GaAlN2 in P3m1 / PBE / V/N 11 Å³ per atom
BaCaZr2O6 in Fm-3m / PBE / V/N 15 Å³ per atom
K2Cu2SeTe in P4mm / PBEsol / V/N 24 Å³ per atom
Ga2TeSe in R3m / r²SCAN+D3(BJ) / V/N 27 Å³ per atom
HfRhGe in P-62m, 8 GPa / PET-OMat-S (machine-learned potential) / V/N 16 Å³ per atom
Li2AsPS6 in Cm, +2% biaxial strain in the (100) plane / r²SCAN / V/N 22 Å³ per atom
TiSn3S2Se6 in P3m1, 3 GPa / PBE+D3(BJ) / V/N 22 Å³ per atom
Ba2LaNbS6 in C2/m, +0.8% biaxial strain parallel to (001) / PBE / V/N 28 Å³ per atom
Pb4Te3Se in Pm-3m, -1% axial strain in the [110] direction / GFN1-xTB (tight binding) / V/N 29 Å³ per atom
BaSrRu2O6 in Imm2, +1% biaxial strain parallel to (001) / SevenNet-0 (machine-learned potential) / V/N 13 Å³ per atom
body-centered tetragonal In / RPBE / V/N 28 Å³ per atom; vs experiment: volume = 26.02 Å³/atom (diffraction)
GeSn4C in P3m1 / PBEsol / V/N 26 Å³ per atom
Li4CaSe2I2 in P4/mmm / PBEsol / V/N 26 Å³ per atom
HfTiO4 in Pmc21, -0.75% biaxial strain parallel to (100) / r²SCAN / V/N 18 Å³ per atom
Ge4SiC3 in P3m1 / PBE / V/N 15 Å³ per atom
HfS2 in Fm-3m / LDA / V/N 19 Å³ per atom